Calculated properties

Q: What does DFT-PBEsol give for trigonal ordered In0.5Ga0.5P0.5Sb0.5 [P3m1, no. 156]?
A: The lattice constant a is 4.225 Å, the lattice constant c is 6.959 Å, the density is 5.206 g/cm³, the mean distance to the nearest neighbour is 2.482 Å and the shortest distance between two atoms is 2.368 Å.

Task: estimate the DFT-r2SCAN result for trigonal Zr2HfCN2 [P-3m1, no. 164].
Answer: lattice constant a 3.261 Å and lattice constant c 7.985 Å

Q: What does DFT-PBEsol give for N substituting for O (site 2 of 3) in HfSi3O8 [C2/m] (12.5% N)?
A: The lattice constant a is 8.389 Å, the lattice constant b is 5.938 Å, the lattice constant c is 4.346 Å, the mean distance from the doped site to its 2 nearest neighbours is 1.774 Å and the change in volume per atom is 1.142 %.

Task: estimate the DFT-PBEsol result for Ta substituting for Nb in YNbB4 [Pmmm] (1 in 4).
Answer: lattice constant a 3.150 Å, lattice constant b 3.517 Å, lattice constant c 5.517 Å, mean distance from the doped site to its 12 nearest neighbours 2.507 Å and change in volume per atom -0.120 %

Task: estimate the DFT-PBE result for a Nb_Ge center (5-fold site) in monoclinic GeO2 [C2/m, no. 12] (1/12 substitution).
Answer: lattice constant a 11.58 Å, lattice constant b 3.765 Å, lattice constant c 6.702 Å, mean distance from the doped site to its 5 nearest neighbours 1.943 Å and change in volume per atom 3.636 %

Q: What does DFT-PBEsol give for trigonal Al6SbAs5 [P31m, no. 157]?
A: The lattice constant a is 7.037 Å, the lattice constant c is 6.681 Å, the density is 3.815 g/cm³, the mean distance to the nearest neighbour is 2.476 Å and the shortest distance between two atoms is 2.446 Å.

Task: estimate the DFT-PBEsol result for tetragonal Mg2RbAsSe [I-4m2, no. 119] ((001) biaxial strain ε_∥ = -1%, ordered-cell indexing).
Answer: lattice constant a 4.621 Å and lattice constant c 14.66 Å

Q: What does DFT-PBE give for Ge [Ia-3]?
A: The lattice constant a is 7.063 Å.
When it is measured, a = 6.932 Å.